crystal, symmetry, case, functional, remark, result, expt.
hcp Mg, -, -, PBE+D3, -, frequency of the lowest Γ-point optical mode (negative values denote imaginary frequencies) 124.5 cm-1, -
TiSnS4, "P3m1, No. 156", -, PBE+D3(BJ), -, atomic volume 20.6 A^3/atom, -
HfTiN2, "P-6m2, No. 187", -, PET-MAD-S 1.6 (machine-learned potential), -, Voigt–Reuss–Hill shear modulus 188.9 GPa; E_VRH 446.8 GPa; elastic tensor component C11 511.7 GPa; elastic tensor component C12 104.0 GPa; elastic tensor component C13 76.31 GPa; elastic tensor component C33 574.5 GPa, -
CaMn2As2, P-3m1, +2% biaxial strain in the (0001) plane, SevenNet-0 (machine-learned potential), -, atomic volume 19.9 A^3/atom, -
MgZnO2, "R3m, No. 160", -, PBE, doubtful: it includes the strain energy of another functional's geometry, E_form -1.97 eV/atom, -
NbPCl, "P3m1, No. 156", -, LDA, -, average DOS within approximately ±0.2 eV of the Fermi level 0.772 states/eV per atom; average Fermi velocity 3.184 10⁵ m/s, -
Cu2In5, "I4/mmm, No. 139", under 8 GPa, optB88-vdW, -, calculated VBM–CBM gap 0.00 eV, -
TiMoSi2, "Pmm2, No. 25", -, r²SCAN, -, E_form -0.36 eV/atom, -
LiCdCoF6, P-31c, spins ferromagnetic, rSCAN, doubtful: it includes the strain energy of another functional's geometry, E_form -2.49 eV/atom, -
HfTiNbN3, "P3m1, No. 156", -, SevenNet-l3i5 (machine-learned potential), -, compression modulus 239 GPa, -
WSSe, "Cm, No. 8", -, PBE+D3(BJ), -, atomic volume 18.7 A^3/atom, -
Zr3Si5C8, "P3m1, No. 156", under uniaxial strain of -1% in the [0001] direction, PBE, -, atomic volume 12.6 A^3/atom, -
BaLa2HfO6, "P21/c, No. 14", -, LDA, -, ρ_calc 7.339 g/cm³; average distance from each atom to its closest neighbor 2.164 Å; a 5.788 Å; lattice parameter b 6.288 Å; cell length c 10.28 Å; conventional unit-cell parameter β 123.5 deg, -
Ni4O5, Cmcm, -, PBEsol, -, E_form -0.76 eV/atom, -
La2ScFeO6, "P4/mmm, No. 123", -, PBE, -, average DOS within approximately ±0.2 eV of the Fermi level 0.397 states/eV per atom; electron spin polarization in an energy window around E_F -78.81 %; largest single-site spin moment (m_max) 2.033 Bohr magnetons, -
ZnS, "P3m1, No. 156", "under biaxial strain of -3% in the (0001) plane, other dimensions fixed", PBEsol, -, average distance from each atom to its closest neighbor 2.273 Å; distance from zinc to the closest atom in its first coordination shell 2.272 Å; longest Zn–neighbour distance in the first coordination sphere 2.284 Å, -
TiTaNb2Rh4, "Amm2, No. 38", -, PBEsol, -, E_form -0.55 eV/atom, -
Ag2CuAl, C2/c, -, TPSS, doubtful: it includes the strain energy of another functional's geometry, E_form -0.05 eV/atom, -
NiSbSe4, "P2/m, No. 10", under biaxial strain of +1.5% in the (001) plane, revPBE, -, atomic volume 23.6 A^3/atom, -
LaZnPO, "P4/nmm, No. 129", under biaxial strain of +1% in the (100) plane, HSE06@PBE, -, calculated minimum direct band gap 1.453 eV, unstrained LaZnPO (P4/nmm): band gap = 1.5 eV (approximate)
α-MgCl2, -, under biaxial strain of +1% in the (0001) plane, HSE06@PBE, -, calculated VBM–CBM gap 6.81 eV, unstrained MgCl2 (R-3m): band gap = 7.5 eV (estimated from Cl K X-ray emission and absorption spectra)
Zn2HgSeTe2, "I-4m2, No. 119", -, TASK, -, m_e* 0.11 m_e, -
PbCaTi2O6, "Pmm2, No. 25", -, MACE-MPA-0 (machine-learned potential), doubtful: it relaxed to a cell whose proportions differ from the given one's by over 8%, E_form -2.88 eV/atom, -
Cr2Nb2C3Si, P3m1, +1% biaxial strain in the (0001) plane, LDA, -, lattice strain perpendicular to the (0001) planes -1.089 %, -